Q: What does VASP (RPBE) give for the Au3Pd overlayer on Re-covered Pt(111) held at 0 °C?
A: The d-band centre is -3.75 eV, the lowest exchange energy with the second layer is 0.14 eV, the CO adsorption energy is -0.789 eV, the M-CO stretch of atop CO is 379 cm⁻¹ and the CO coverage is 0.25 ML.

Q: What does DFT-PBE give for HS–Si–CH2–Si–F dimers?
A: The strain and crowding energy is 0.53 eV per dimer and the ionisation energy is 4.71 eV.

Q: What does DFT-r2SCAN give for ordered Rb0.5Li0.5F (C2/c, #15)?
A: The hole self-trapping energy is 1.78 eV and the depth of the self-trapped hole's level is 4.52 eV.

Q: What does r2SCAN+rVV10 give for a (0001)-oriented surface of CsO3Pa (R-3, #148)?
A: The ionization potential is 4.14 eV.

Task: estimate the DFT code (r2SCAN) result for silicon–germanium containing 20% germanium and 10^19.15 gallium atoms/cm³, annealed at 400 °C following growth at 700 °C in a hydrogen ambient of 10^−3.5 bar (remark: in holes, at the solubility limit).
Answer: log10 of the doping limit per cm³ 20.04

Q: What does our DFT code (PBE-D3) give for Mg2(difluoroterephthalate)(difluoroterephthalate)(pyrazine)?
A: The binding of NF3 is 16.6 kJ/mol, the density is 0.744 g/cm³, the largest sphere that fits is 8.65 Å and the largest sphere that passes is 7.2 Å.

Q: What does DFT-r2SCAN give for HoPt (Pnma, #62)?
A: The volume is 21.5 Å³/atom.

Q: What does DFT-r2SCAN give for B4Os3Sc (Cmcm, #63)?
A: The computed band gap is 0.00 eV.

Task: estimate the r2SCAN+rVV10 result for CdI2-type Cl2V.
Answer: volume 21.1 Å³/atom

Q: What does DFT-PBE give for LiBaCuGe (P21/m)?
A: The density is 4.97 g/cm³, the energy above competing phases is 22 meV/atom, the cohesive energy is 3.02 eV/atom and the states at Fermi level is 0.40 per eV per atom.

Q: What does HSE06+D3 give for F6PbSi (R-3m, #166)?
A: The computed band gap is 7.70 eV.

Q: What does r2SCAN+rVV10 give for HfO4Si (I41/amd, #141)?
A: The magnetic moment is 0.00 μB/atom.

Task: estimate the DFT-r2SCAN result for RhPbP (P4/nmm).
Answer: volume 20.0 Å³/atom

Q: What does DFT-PBE give for Li2Zn (I4/mmm, #139)?
A: The volume is 16.0 Å³/atom.

Q: What does DFT-r2SCAN give for Cl4CuGa (P-43n, #218)?
A: The volume is 32.3 Å³/atom.
When Cl4CuGa (P-42c) is measured, the volume is 24.90 Å³/atom (288 K, diffraction).

Q: What does optB86b-vdW give for Br2CSc2 (R-3m, #166)?
A: The magnetic moment is 0.00 μB/atom.

Q: What does r2SCAN+rVV10, against HSE06's band edges give for P on S's site in InAlS3 (P63mc)?
A: The defect's acceptor level, above the valence-band top is 0.86 eV and the defect's deepest level, from the nearer band edge is 0.86 eV.

Q: What does DFT-PBEsol give for Nb3NiSi3 (Immm, #71)?
A: The density is 6.78 g/cm³ and the states at Fermi level is 0.22 per eV per atom.

Task: estimate the DFT-r2SCAN result for Ir2W (Immm, #71).
Answer: density 21.43 g/cm³, cohesive energy 7.64 eV/atom and states at Fermi level 0.704 per eV per atom

Task: estimate the evGW0 result for ordered Sr0.25Ca0.75O (Cmmm, #65).
Answer: computed band gap 6.46 eV

Task: estimate the DFT-HSE06 result for NaLa16Cu15O16S16 (I-42m).
Answer: computed band gap 3.02 eV

Q: What does DFT-r2SCAN give for Ga4HNb4Pt4 (Cmm2, #35) (non-spin-polarized)?
A: The volume is 17.1 Å³/atom.

Task: estimate the DFT-r2SCAN result for CaHfO4Sr (P4122, #91).
Answer: formation energy -3.45 eV/atom

Q: What does r2SCAN+rVV10 give for Cl3K (Pbca, #61)?
A: The volume is 27.8 Å³/atom.